- ordered MgTe0.25Se0.75 [P6_3mc, No. 186]: r²SCANh formation energy -1.4 eV/atom
- BeB2N2 [R-3m, No. 166]: r2SCAN formation energy -0.6 eV/atom
- GdRhIn [P-62m, No. 189]: PBE formation energy -0.7 eV/atom
- CrP2 [Pnnm], no spin: r²SCAN+rVV10 formation energy -0.2 eV/atom
- K2CuXeO6 [C2/m]: r2SCAN formation energy -0.4 eV/atom
- LiCuF4 [P-3, No. 147]: r2SCAN formation energy -2.2 eV/atom
- Fe2MoO4 [Imm2]: r2SCAN formation energy -1.6 eV/atom
- FeRh3 [I4/mmm, No. 139]: r2SCAN formation energy -0.1 eV/atom
- KCaGa2Sn2 [P6_3/mmc, No. 194]: r2SCAN formation energy -0.5 eV/atom
- LuHfPt2Pb [P4_2/mnm, No. 136]: r2SCAN formation energy -1.0 eV/atom
- Mg(ClO4)2·4H2O [C2/m, No. 12]: r²SCAN+D3 formation energy -0.9 eV/atom [experimental value: Mg(ClO4)2(H2O)4 (phase not stated): formation enthalpy -439.1 kcal/mol (298 K)]
- IrTe [P6_3/mmc, No. 194]: r2SCAN formation energy 0.1 eV/atom
- Li7Si2B2 [R-3m, No. 166]: PBE formation energy -0.2 eV/atom
- UBN2 [P2_1/m, No. 11]: r2SCAN formation energy -1.1 eV/atom
- CsGdPt6Be2 [P6/mmm, No. 191]: r2SCAN formation energy -0.7 eV/atom
- Ni(NH3)2I2 [Cm, No. 8]: r²SCAN+rVV10 formation energy -0.4 eV/atom [experimental value: Ni(NH3)2I2 (phase not stated): formation enthalpy -350 kJ/mol (single crystal)]
- ZrV2H4 [I4_1/a, No. 88]: r2SCAN formation energy -0.4 eV/atom
- ZnSi3C2N2 [P-4m2, No. 115]: r2SCAN formation energy -0.6 eV/atom
- LiGeSbO5 [P-1, No. 2]: r2SCAN formation energy -1.8 eV/atom
- Sr2CoH5 [I4mm, No. 107]: r²SCAN+rVV10 formation energy -0.5 eV/atom
- CaIn2Te4 [I-4, No. 82]: r²SCAN+rVV10 formation energy -0.8 eV/atom
- PbAu2O2 [C2/c, No. 15]: r2SCAN formation energy -0.5 eV/atom
- WB3P5 [R3m, No. 160]: r2SCAN formation energy -0.4 eV/atom
- NpReB4 [Pbam, No. 55]: PBEsol formation energy -0.4 eV/atom
- Mn4Fe2As3 [Amm2, No. 38]: PBE formation energy -0.2 eV/atom
- Rb2FeF4 [I4/mmm]: r2SCAN formation energy -2.8 eV/atom
- YbCl2 [P4_2/mnm, No. 136]: r2SCAN formation energy -2.6 eV/atom [experimental value: YbCl2 (Pbca): formation enthalpy -800 kJ/mol (298 K)]
- TlC19F5 [P3]: r²SCAN+rVV10 formation energy -0.5 eV/atom
- cubic Si3N4: PBE formation energy -0.9 eV/atom [experimental value: formation enthalpy -776 kJ/mol (powder, oxide melt drop solution calorimetry)]
- Th5Ir2In4 [Pbam]: r2SCAN formation energy -0.7 eV/atom
- Cs3LiPb4 [Cmcm]: r2SCAN formation energy -0.4 eV/atom
- MoClF2 [Imma, No. 74]: r2SCAN formation energy -2.1 eV/atom